r²SCAN gives the (100) surface plane of tetragonal Al2RaGe2 [P4/nmm, no. 129] a surface energy of 0.50 J/m².
PBE predicts that the (0001) surface plane of rhombohedral Th4CsAs5 [R-3m, no. 166] has a surface energy of 0.32 J/m².
HSE06 defect energies with mass action predicts that WS2-based alloy (WSe2 fraction: 17%, dopant: Nb, doping level: 10^20.58/cm³, growth temp.: 1100 °C, anion share: 0.9) (remark: an upper limit) has a log10 of the compensating charge per cm³ of 12.
r2SCAN+rVV10 predicts that tetragonal HgMo2Ta7 [P4/nmm, no. 129] has a formation energy of -0.03 eV per atom.
HSE06 predicts that cubic cesium lead chloride has a computed band gap of 2.65 eV.
HSE06, with the vacuum from r2SCAN+rVV10 gives the (001) surface plane of orthorhombic ordered Tl3SeI0.5Br0.5 [Pmn21, no. 31] an ionisation energy by HSE06 of 4.34 eV and an electron affinity by HSE06 at the most stable face of 3.14 eV.
VASP (PBEsol) gives GaAs grown at 550 °C (anion share 0.42) with Mg at a doping level of 10^20.1 cm⁻³ a log10 of the holes per cm³ of 19.99 and a supersaturation of 0.409 eV.
Measurements on LaAl2 (Fd-3m) find a band gap of 0 eV (a metal, no gap). r²SCAN predicts that LaAl2 [P6/mmm] has a computed band gap of 0.00 eV.
As measured, Ga2O3 (C2/m) has a volume of 10.44 Å³/atom (273 K, diffraction). r2SCAN+rVV10 gives trigonal Ga2O3 (gallium oxide) [P-3m1, no. 164] a volume of 10.3 Å³ per atom.
r²SCAN gives monoclinic K3BN2 [P21/c, no. 14] a magnetic moment of 0.00 μB per atom.
PBE predicts that hexagonal BeCaSi [P63/mmc, no. 194] has a magnetic moment of 0.00 μB per atom.
r²SCAN predicts that Zr3Ti2Si3 [P63/mcm] has a formation energy of -0.89 eV per atom.
r2SCAN+rVV10 gives orthorhombic BaGe (barium monogermanide) [Cmcm, no. 63] a density of 5.38 g/cm³, an energy above competing phases of -33 meV/atom, a cohesive energy of 3.89 eV/atom and a states at Fermi level of 0.24 per eV per atom.
r²SCAN gives Pb5Bi3Te10 [P-3m1] a density of 7.62 g/cm³, an energy above competing phases of 35 meV/atom, a cohesive energy of 2.78 eV/atom and a states at Fermi level of 0.25 per eV per atom.
vdW-DF-cx gives Ruddlesden–Popper Cs2SnI2Cl2 [I4/mmm] a formation energy of -1.48 eV per atom.
In experiments on BaCu4S3 (Cmcm), the volume is 18.24 Å³/atom (diffraction). r²SCAN predicts that BaCu4S3 [Cmcm] has a volume of 17.3 Å³ per atom.
r²SCAN predicts that hexagonal Ga2In2ZnO7 [P-6m2, no. 187] has a density of 6.53 g/cm³ and a cohesive energy of 4.57 eV/atom.
As measured, BeAl2O4 (Pnma) has a density of 3.7 g/cm³ (chrysoberyl, from specific gravity). r²SCAN predicts that BeAl2O4 [Pnma] has a density of 3.71 g/cm³, an energy above competing phases of -16 meV/atom and a cohesive energy of 6.42 eV/atom.
r2SCAN+U gives rutile-type chromium dioxide a computed band gap of 0.00 eV.
r²SCAN predicts that the (10-11) surface plane of hexagonal Be2Th [P6/mmm, no. 191] has a surface energy of 1.29 J/m².
r²SCAN gives triclinic Mg3Na4Sb2O10 [P1, no. 1] a volume of 11.6 Å³ per atom.
r2SCAN+rVV10 predicts that trigonal LuNa3I6 [P-31c, no. 163] has a volume of 37.6 Å³ per atom.
PBE gives the (311) surface plane of indium monotelluride-II a surface energy of 0.23 J/m².
r²SCAN gives orthorhombic CmAl4 [Imma, no. 74] a computed band gap of 0.00 eV.
r²SCAN gives orthorhombic ScYGe3S [Cmcm, no. 63] a formation energy of -1.04 eV per atom.
Our DFT code (LDA) predicts that the titanium overlayer separated from the (110) surface of GaP by 3 planes of AlP has an electron barrier of 1.88 eV, a log10 of the density of mid-gap states of 13.18 per eV and cm² and a work of separation of 2.49 J/m².
r²SCAN predicts that cubic SnRu2Mg [Fm-3m, no. 225] (remark: the magnetic order is undecided) has a magnetic moment of 0.14 μB per atom.
Experiment gives NbPS (Immm) a volume of 16.08 Å³/atom (diffraction). LDA gives NbPS [Immm] (compare: mixture) a volume in LDA of 15.53 Å³ per atom and a formation energy in LDA of -0.986 eV per atom.
VASP (PBEsol) gives GaAs with dopant densities of 10^20.7 cm⁻³ for Be and 10^18.2 cm⁻³ for Te after growth at 900 °C with anion share 0.77 (remark: in holes, at the solubility limit) a log10 of the doping limit per cm³ of 20.84.
r²SCAN gives the (310) surface plane of orthorhombic Be2ZnO3 [Cmc21, no. 36] a surface energy of 1.37 J/m².
r2SCAN+rVV10 gives triclinic BaGa2GeSe6 (BGGSe) [P1, no. 1] a formation energy of -0.99 eV per atom.
HSE06, with the vacuum from r2SCAN+rVV10 predicts that the (0001) surface plane of trigonal AlZnSbI [P-3m1, no. 164] has an ionisation energy by HSE06 of 4.41 eV and an electron affinity by HSE06 of 3.20 eV.